## FeTi2Si2 (C2/m, No. 12), biaxially strained by -1% in the (001) plane
r2SCAN meta-GGA results
lattice constant a: 9.229 Å
lattice constant b: 3.732 Å
lattice constant c: 8.939 Å
density: 5.054 g/cm³
mean distance to the nearest neighbour: 2.357 Å
shortest distance from Fe to its first shell of neighbours: 2.177 Å

## Sc2SbTe (R-3m, No. 166)
r2SCAN meta-GGA results
lattice constant a: 4.165 Å
lattice constant c: 20.49 Å
density: 5.492 g/cm³
mean distance to the nearest neighbour: 2.924 Å

## PdPtNi4B2 (Amm2, No. 38), biaxially strained by +1.6% in the (001) plane
r2SCAN meta-GGA results
lattice constant a: 6.887 Å
lattice constant b: 2.993 Å
lattice constant c: 8.134 Å
density: 11.05 g/cm³
mean distance to the nearest neighbour: 2.102 Å
shortest distance from Ni to its first shell of neighbours: 2.047 Å

## Co4Ni (Immm, No. 71), biaxially strained by -1.6% in the (100) plane
r2SCAN meta-GGA results
lattice constant a: 2.492 Å
lattice constant b: 3.454 Å
lattice constant c: 12.18 Å
density: 9.326 g/cm³
mean distance to the nearest neighbour: 2.426 Å
shortest distance from Co to its first shell of neighbours: 2.424 Å

## 1T-titanium(IV) telluride (P-3m1, No. 164), +1% axial strain in the [11-20] direction
r2SCAN+D3(BJ) results
lattice constant a: 3.780 Å
lattice constant c: 6.537 Å
density: 6.184 g/cm³
mean distance to the nearest neighbour: 2.758 Å
shortest distance from Te to its first shell of neighbours: 2.758 Å
longest distance from Te to its first shell of neighbours: 2.766 Å
observed: unstrained TiTe2 (P-3m1): a = 3.777, c = 6.498 Å (diffraction structure refinement), density 6.24 g/cm³

## Pt3TiTeSe7 (Cm, No. 8), biaxially strained by -0.8% in the (001) plane
r2SCAN+D3(BJ) results
lattice constant a: 11.53 Å
lattice constant b: 7.330 Å
lattice constant c: 8.466 Å
density: 8.137 g/cm³
mean distance to the nearest neighbour: 2.494 Å
shortest distance from Te to its first shell of neighbours: 2.637 Å

## L10 MnGa, +2% axial strain in the [110] direction
DFT (PBEsol) results
remark: not the ground state
lattice constant a: 2.780 Å
lattice constant c: 3.301 Å
density: 8.122 g/cm³
mean distance to the nearest neighbour: 2.537 Å
shortest distance from Mn to its first shell of neighbours: 2.537 Å
longest distance from Mn to its first shell of neighbours: 2.780 Å

## In3Ga3PAs5 (R3, No. 146), -1% axial strain in the [0001] direction
r2SCAN meta-GGA results
lattice constant a: 7.157 Å
lattice constant c: 20.27 Å
density: 5.314 g/cm³
mean distance to the nearest neighbour: 2.488 Å
shortest distance from P to its first shell of neighbours: 2.438 Å
longest distance from P to its first shell of neighbours: 2.565 Å

## In2Si2O7 (C2/m), -1.6% uniaxial strain along [001]
HSE06 hybrid DFT results
lattice constant a: 6.664 Å
lattice constant b: 8.710 Å
lattice constant c: 4.642 Å
density: 5.028 g/cm³
mean distance to the nearest neighbour: 1.713 Å
shortest distance from Si to its first shell of neighbours: 1.608 Å
observed: In2Si2O7 (C2/m): a = 6.626, b = 8.604, c = 4.707 Å (single crystal, 300 K, single-crystal X-ray diffraction, on the paper's own axes); unstrained In2Si2O7 (C2/m): density 5112 kg/m³

## La2Zn5Ga3 (P-4m2, No. 115)
r2SCAN meta-GGA results
lattice constant a: 4.301 Å
lattice constant c: 10.54 Å
density: 6.929 g/cm³
mean distance to the nearest neighbour: 2.674 Å

## La2Au6Al (P-3m1, No. 164)
r2SCAN meta-GGA results
lattice constant a: 6.366 Å
lattice constant c: 5.560 Å
density: 12.65 g/cm³
mean distance to the nearest neighbour: 2.732 Å

## Al4Zr2C5 (R-3m, No. 166), +1.5% axial strain in the [1-100] direction
r2SCAN meta-GGA results
lattice constant a: 3.375 Å
lattice constant c: 40.91 Å
density: 4.366 g/cm³
mean distance to the nearest neighbour: 2.091 Å
shortest distance from Al to its first shell of neighbours: 1.935 Å
longest distance from Al to its first shell of neighbours: 2.157 Å

## Ag3AlF8 (C222, No. 21)
r2SCAN meta-GGA results
lattice constant a: 5.564 Å
lattice constant b: 10.59 Å
lattice constant c: 6.269 Å
density: 4.521 g/cm³
mean distance to the nearest neighbour: 1.947 Å
shortest distance from F to its first shell of neighbours: 1.789 Å

## Sc3RuCoGa4 (P-6, No. 174), biaxially strained by -1.6% in the (0001) plane
r2SCAN meta-GGA results
lattice constant a: 7.112 Å
lattice constant c: 3.312 Å
density: 6.566 g/cm³
mean distance to the nearest neighbour: 2.597 Å
shortest distance from Sc to its first shell of neighbours: 2.630 Å
longest distance from Sc to its first shell of neighbours: 3.312 Å

## CsCr5Se8 (C2/m, No. 12), pressurized to 0.5 GPa
r2SCAN meta-GGA results
lattice constant a: 18.98 Å
lattice constant b: 3.685 Å
lattice constant c: 9.191 Å
density: 5.474 g/cm³
mean distance to the nearest neighbour: 2.583 Å
shortest distance from Cr to its first shell of neighbours: 2.479 Å

## CdI2-type magnesium diiodide
r2SCAN+rVV10 results
lattice constant a: 4.155 Å
lattice constant c: 6.896 Å
density: 4.480 g/cm³
mean distance to the nearest neighbour: 2.922 Å
observed: a = 4.14, c = 6.9 Å (CdI2 type), density 4.43 g/cm³ (observed density)

## β-quartz silicon(IV) oxide, -0.8% axial strain in the [0001] direction
r2SCAN meta-GGA results
lattice constant a: 5.079 Å
lattice constant c: 5.500 Å
density: 2.436 g/cm³
mean distance to the nearest neighbour: 1.608 Å
shortest distance from O to its first shell of neighbours: 1.608 Å
longest distance from O to its first shell of neighbours: 1.608 Å
observed: unstrained SiO2 (β-quartz, P6222): density 2533 kg/m³ (high-temperature phase); unstrained SiO2 (β-quartz, P6422): a = 4.99, c = 5.45 Å (high-temperature form)

## HfZrTi2Si8 (Pm, No. 6), biaxially strained by -1.6% in the (100) plane
r2SCAN meta-GGA results
lattice constant a: 7.286 Å
lattice constant b: 3.551 Å
lattice constant c: 7.206 Å
density: 5.421 g/cm³
mean distance to the nearest neighbour: 2.510 Å
shortest distance from Zr to its first shell of neighbours: 2.673 Å

## Ag2CrGaO4 (C2/m, No. 12)
DFT (PBEsol) results
lattice constant a: 5.102 Å
lattice constant b: 2.980 Å
lattice constant c: 12.37 Å
density: 7.089 g/cm³
mean distance to the nearest neighbour: 2.006 Å
β of the conventional cell: 90.42 °

## PdS2Br6 (P-1)
r2SCAN+rVV10 results
remark: doubtful: two programs disagree under rev-vdW-DF2
lattice constant a: 4.307 Å

## Be2Zn3S5 (R3m), at 5 GPa
r2SCAN meta-GGA results
lattice constant a: 3.598 Å
lattice constant c: 44.48 Å
density: 3.742 g/cm³
mean distance to the nearest neighbour: 2.170 Å
shortest distance from Zn to its first shell of neighbours: 2.253 Å
longest distance from Zn to its first shell of neighbours: 2.280 Å

## RuNi12Ga3 (P4/mmm)
r2SCAN meta-GGA results
lattice constant a: 3.560 Å
lattice constant c: 14.12 Å
density: 9.415 g/cm³
mean distance to the nearest neighbour: 2.494 Å

## Bi5SiS5 (C2/m, No. 12)
r2SCAN meta-GGA results
lattice constant a: 13.11 Å
lattice constant b: 5.803 Å
lattice constant c: 8.119 Å
density: 6.969 g/cm³
mean distance to the nearest neighbour: 2.796 Å
β of the conventional cell: 107.9 °

## TaNb2MoAs4 (Pmm2, No. 25)
r2SCAN meta-GGA results
lattice constant a: 3.403 Å
lattice constant b: 3.419 Å
lattice constant c: 11.81 Å
density: 9.212 g/cm³
mean distance to the nearest neighbour: 2.600 Å